Crystal; Symmetry; System; Functional; Remark; Result; experimental value
NiAs-type zirconium monotelluride; -; -; optB86b-vdW; -; theoretical E_gap 0.00 eV; -
wurtzite ZnTe; P63mc; +0.5% biaxial strain in the (0001) plane; HSE06@PBE; -; theoretical E_gap 1.90 eV; ZnTe (P63mc): band gap 2.3 eV (nanostructure, micro-photoluminescence of single nanowires at room temperature)
tetragonal HgSnPbS3; I4mm, #107; -; PET-OMAD-S (machine-learned potential); -; cell volume per atom 23.3 Å^3/atom; -
In3GaP4; I-43m; -; GGA-PBEsol; without LO-TO splitting; highest phonon wavenumber at q = 0 (without LO–TO splitting) 301 cm-1; -
orthorhombic ordered GaP0.25Sb0.75; Pmm2, #25; on the lattice of In4PSb3; r²SCAN; -; "mean nearest-neighbour (NN) spacing 2.685 angstrom; average nearest-neighbor distance at the 4-coordinate Ga site 2.771 angstrom"; -
In3AlB2N6; Cm; -; LDA; -; density of electronic states g(E) within roughly 0.4 eV on either side of the Fermi level 0.079 states/eV per atom; -
monoclinic PtCoGeSi; P2_1, #4; -; r²SCAN; -; density of electronic states g(E) within roughly 0.2 eV on either side of the Fermi level 0.356 states/eV per atom; -
trigonal ordered SnS1.5Se0.5; P3m1, #156; -3.6% biaxial strain in the (0001) plane, other dimensions held; revPBE+D3(BJ); -; theoretical E_gap 0.33 eV; -
tetragonal ordered LiFeP0.5As0.5; P4mm, #99; -1.5% uniaxial strain along [001]; GGA-PBEsol; -; theoretical E_gap 0.00 eV; -
yavapaiite-type SnBaP2O8; -; -4.5% uniaxial strain along [010], other dimensions held; GGA-PBE; -; "E_strained − E_unstrained 19.37 meV/atom; longitudinal stress in uniaxial tension (+) or compression (−) -9.249 GPa"; -
rhombohedral AlGa2ScO6; R3, #146; -; MS2; -; theoretical E_gap 4.25 eV; -
cubic GaAuLi2; F-43m, #216; at 5 GPa; LDA; -; theoretical E_gap 0.00 eV; -